Computed values

AM05 gives a (001) film of InTe (about 9 Å thick) a work function of 4.59 eV.
DFT-LDA predicts that the (010) face of nisbite (nickel diantimonide) (12.7-Å-thick slab) has a work function of 4.71 eV.
GGA-PBE gives the (10-10) face of rhombohedral YLa [R-3m] (5.3-Å-thick slab) a work function of 3.11 eV.
r2SCAN meta-GGA gives the (100) face of orthorhombic RuWO₄ [Cmmm] (10.2-Å-thick slab) a work function of 5.71 eV.
GGA-PBEsol gives the (001) surface of LuN [Fm-3m] (14.1 Å film) a work function of 3.17 eV.
rVV10 predicts that the (100) face of tetragonal Fe₂LaSi₂ [I4/mmm] (8.1-Å-thick slab) (remark: doubtful) has a work function of 4.30 eV.
r2SCAN meta-GGA predicts that the (010) face of orthorhombic MoW₅ [Cmmm] (8.9-Å-thick slab) has a work function of 4.84 eV.
GGA-PBEsol gives the (10-10) surface of C14 HfAl2 [P63/mmc] (4.5 Å film) a work function of 3.93 eV.
r2SCAN meta-GGA gives the (100) face of orthorhombic ZrHfSi₂ [Pmn2₁] (5.6-Å-thick slab) a work function of 3.77 eV.
GGA-PBE gives the (100) face of epsilon-InAu₃ (4.7-Å-thick slab) a work function of 4.62 eV.
DFT-LDA predicts that the (100) face of tetragonal PbAu₂Ca₂ [P4/mbm] (4.0-Å-thick slab) has a work function of 3.60 eV.
GGA-PBE predicts that the (111) face of L12 Pt₃Mn [Pm-3m] (6.8-Å-thick slab) has a work function of 5.23 eV.
GGA-PBEsol gives a (001) surface slab of NbTa₂Si₆ (film thickness ca. 13 Å, {0001} surface in the underlying hexagonal setting, W substitution at the outermost Ta positions) a work function of 4.56 eV.
GGA-PBEsol gives the (001) face of tetragonal Au (gold) [I4/mmm] (5.7-Å-thick slab) a work function of 4.90 eV. Measurements on Au (fcc, Fm-3m) find a work function of 5.47 eV (single crystal, (001) face).
GGA-PBEsol gives the (110) surface of VNiSi [F-43m] (9.6 Å film) a work function of 4.78 eV.
optB88-vdW predicts that a 2D form of orthorhombic MoWTe₄ [Pmn2₁] (number of layers: 1) has a work function of 4.57 eV.
HSE06 hybrid DFT predicts that a (100) surface slab of CoLaSi (thickness ≈ 8 Å, indices referred to the ordered cell, Ga substituted for the outermost Si) (remark: doubtful: this k-mesh is coarse for a metal) has a work function of 3.22 eV.
PBE+D3(BJ) gives a sheet of MoReS4 [Pm] (2 layers) a work function of 4.42 eV.
r2SCAN meta-GGA gives the (010) face of orthorhombic PdPtSi₂ [Pmc2₁] (12.0-Å-thick slab) a work function of 4.76 eV.
optB88-vdW predicts that the (110) face of tetragonal RhNb [P4/mmm] (4.0-Å-thick slab) has a work function of 4.38 eV.
GGA-PBE gives the (010) face of MnP-type palladium monosilicide [Pnma] (6.9-Å-thick slab) a work function of 4.52 eV.
GGA-PBE predicts that a (11-20) surface slab of TiWC₂ (roughly 8 Å in thickness, a {110} face of the cubic parent, outermost titanium substituted with zirconium) has a work function of 3.60 eV.
RPBE predicts that the (11-20) face of WC-type niobium nitride (5.9-Å-thick slab) has a work function of 3.86 eV. Measurements on NbN (phase not stated) find a work function of 3.92 eV.
GGA-PBEsol predicts that the (11-20) face of rhombohedral ZrHfSe₄ [R-3m] (7.4-Å-thick slab) has a work function of 4.85 eV.
BLYP gives the (001) face of cubic MoO₂ (molybdenum dioxide) [Fd-3m] (4.1-Å-thick slab) a work function of 4.71 eV. Measurements on MoO2 (monoclinic distorted rutile, P21/c) find a work function of 5.15 eV (VLEED).
GGA-PBE predicts that the (100) surface of α-ZrSi [Pnma] (10.5 Å film) has a work function of 2.68 eV.
r2SCAN meta-GGA predicts that the (11-20) face of trigonal MoHfCN [P3m1] (4.5-Å-thick slab) has a work function of 3.80 eV.
GGA-PBE predicts that a (0001) surface slab of NiRe₃ (~9 Å thick, outermost Ni replaced by Pd) has a work function of 5.30 eV.
optB88-vdW predicts that the (100) surface of CuSe2 [Pnnm] (9.9 Å film) has a work function of 5.14 eV.
PBE+D3(BJ) predicts that the (10-10) face of NiAs-type CuSn (3.6-Å-thick slab) has a work function of 4.33 eV.
PW91 predicts that the (11-20) face of hexagonal MgBC [P-6m2] (10.0-Å-thick slab) has a work function of 3.41 eV.
GGA-PBE predicts that the (100) face of monoclinic Cu₂Ni [C2/m] (11.4-Å-thick slab) has a work function of 4.43 eV.